Simulation summary

Calculations on trigonal SnGeTe4 (P-3m1, #164) with rVV10 yield a formation energy of 0.0 eV/atom. With DFT-PBEsol, we obtain for insoluble anhydrite (calcium sulfate) (uniaxial strain ∥ [100]: -0.8%) a strain energy of 0.446 meV atom⁻¹ and a stress along the uniaxial loading direction (positive for tension) of -0.998 GPa. Calculations on orthorhombic TiTa2NbO8 (Immm, #71) (+3% strain along the [100] axis, no transverse cell relaxation) with PET-OMat-S (machine-learned potential) yield a strain energy of 8.661 meV atom⁻¹ and a stress along the uniaxial loading direction (positive for tension) of 7.668 GPa. With DFT-PBE, we obtain for tetragonal TiAgCoAl (P4mm, #99) a formation energy of -0.3 eV/atom. With DFT-PBE, we obtain for orthorhombic AuAgHg2 (Pmm2, #25) a total density of states (TDOS) at E_F of 0.333 states/eV per atom. Calculations on orthorhombic InGaAsBi (Pmm2, #25) ((100) in-plane biaxial strain of +2.4%) with revTPSS yield a N(E) within ~0.2 eV of E_F of 0.179 states/eV per atom. With DFT-PBEsol, we obtain for hexagonal TiNbCo6 (P-6m2, #187) a N(E) within ~0.2 eV of E_F of 1.165 states/eV per atom and a largest atomic spin magnetic moment of 0.000 μ_B. With HSE06@PBE, we obtain for monoclinic InNbO4 (indium niobate) (C2/m, #12) a calculated E_g (direct) of 5.832 eV. With DFT (LDA), we obtain for hexagonal Na2AlBC2 (P-6m2, #187) (at p = 4 GPa) (remark: doubtful; without LO-TO splitting) an ω_max(Γ) of 1027 cm-1. With PET-MAD-S 1.6 (machine-learned potential), we obtain for orthorhombic CuGe2N3 (Cmc21, #36) (ε_biax = -2.4% in the (001) plane, all other strains zero) a strain energy of 18.27 meV atom⁻¹ and a mean in-plane stress σ_∥ (positive = tensile) of -11.49 GPa. Calculations on orthorhombic PNbAs2I2 (Imm2, #44) with DFT-PBEsol yield a D_calc of 5.521 g/cm3, a mean nearest-neighbour (NN) spacing of 2.539 Å, a cell parameter a of 7.333 Å, a unit-cell edge length b of 8.147 Å, a unit-cell parameter c of 10.62 Å and a ⟨d⟩ from the P site to its 3 NNs of 2.362 Å. With PET-OMat-S (machine-learned potential), we obtain for tetragonal Fe2CoNi (P4/mmm, #123) (remark: without LO-TO splitting) an ω_max(Γ) of 252 cm-1. With DFT-PBE, we obtain for baddeleyite titanium dioxide a calculated E_g (direct) of 2.336 eV. In experiments on TiO2 (anatase, I41/amd), the smallest direct gap is 3.5 eV. Calculations on a freestanding sheet of In2TeSe with r²SCAN+D3(BJ) yield a calculated VBM–CBM gap of 1.6 eV. With r²SCAN+SOC, we obtain for cubic aluminum antimonide ((111) in-plane biaxial strain of +1%) a hole eff. mass (directional harmonic avg.) of 0.185 m₀, a strain energy of 2.209 meV atom⁻¹ and a mean in-plane stress σ_∥ (positive = tensile) of 1.200 GPa. When unstrained AlSb (F-43m) is measured, the hole mass is 0.4 m_e (mean value). With PET-OMat-S+D3(BJ) (machine-learned potential), we obtain for orthorhombic KBSi2O6 (P212121, #19) (uniaxial strain ∥ [001]: -3%) a volume of 12 A^3/atom. Measurements on unstrained KBSi2O6 (P212121) find a volume of 12.23 Å³/atom (diffraction). Calculations on monoclinic Pd2Au3Ag (C2/m, #12) ((001) in-plane biaxial strain of -0.5%) with EAM (force field) yield a volume of 16 A^3/atom. Calculations on orthorhombic InVO4 (indium vanadate) (Cmmm, #65) (at p = 15 GPa) with DFT-PBEsol yield a calculated VBM–CBM gap of 0.7 eV. With PET-MAD-S 1.6+D3(BJ) (machine-learned potential), we obtain for trigonal TiSnSe4 (P3m1, #156) (remark: without LO-TO splitting) an ω_max(Γ) of 298 cm-1. With DFT-PBE, we obtain for monoclinic TiAl5 (C2/m, #12) a D_calc of 3.086 g/cm3, a mean nearest-neighbour (NN) spacing of 2.807 Å, a cell parameter a of 14.60 Å, a unit-cell edge length b of 2.903 Å, a unit-cell parameter c of 4.924 Å and a lattice angle β of the conventional cell of 109.5 °. With DFT-PBE, we obtain for hieratite (potassium hexafluorosilicate) (uniaxial strain ∥ [001]: +0.8%) a static dielectric constant of 6. Calculations on tetragonal Pb3Si7 (I-4m2, #119) (at the lattice parameters of Sn3Si7) with DFT-r2SCAN yield a N(E) within ~0.2 eV of E_F of 0.200 states/eV per atom. Calculations on tetragonal TaCoAl2 (I-4m2, #119) with MACE-MPA-0 (machine-learned potential) yield a compression modulus of 166 GPa. Calculations on rhombohedral InGa4Sb5 (R3m, #160) (-1.5% strain along the [0001] axis, no transverse cell relaxation) with PET-OMat-S (machine-learned potential) yield a strain energy of 1.930 meV atom⁻¹ and a stress along the uniaxial loading direction (positive for tension) of -1.329 GPa. Calculations on trigonal Al4Te2SeS (P3m1, #156) (uniaxial strain ∥ [1-100]: +2%) with GLLB-SC yield a hole eff. mass (directional harmonic avg.) of 0.395 m₀. Calculations on a freestanding sheet of WMoSSe3 with RPBE+SOC (remark: doubtful: it includes the strain energy of another functional's geometry) yield a formation energy of -0.6 eV/atom. Calculations on rhombohedral Hf5C2N3 (R-3m, #166) with DFT-PBE (remark: doubtful) yield a unit-cell parameter c of 39.69 Å. With DFT-PBE, we obtain for B2 VRu a N(E) within ~0.2 eV of E_F of 1.531 states/eV per atom, a mean magnitude of the group velocity on the Fermi surface of 3.082 10⁵ m/s, a directionally averaged bare plasma frequency of 6.065 eV and a direction-averaged ρλ of 5.012 10⁻¹⁶ Ω m². Calculations on monoclinic Cr2MnAl3O9 (P21, #4) with PBE+U yield a cell parameter a of 5.039 Å, a unit-cell edge length b of 11.54 Å, a unit-cell parameter c of 5.765 Å and a lattice angle β of the conventional cell of 107.9 °. Calculations on rhombohedral Si7C4Ge3 (R3m, #160) with rev-vdW-DF2 yield a N(E) within ~0.4 eV of E_F of 0.254 states/eV per atom. With DFT (LDA), we obtain for Mg3Zn5O8 (Pm) (Pm order with 54% unlike pairs) a D_calc of 4.782 g/cm3, a mean nearest-neighbour (NN) spacing of 1.947 Å, a cell parameter a of 7.548 Å, a unit-cell edge length b of 3.227 Å, a unit-cell parameter c of 7.549 Å and a lattice angle β of the conventional cell of 94.53 °. Calculations on monoclinic SrCu2N2 (P2/m, #10) (ε_biax = +1.5% in the (010) plane, all other strains zero) with DFT-PBEsol yield a mean nearest-neighbour (NN) spacing of 2.041 Å, a shortest N nearest-neighbour distance of 1.846 Å and a largest N–ligand distance in the first coordination shell of 2.026 Å.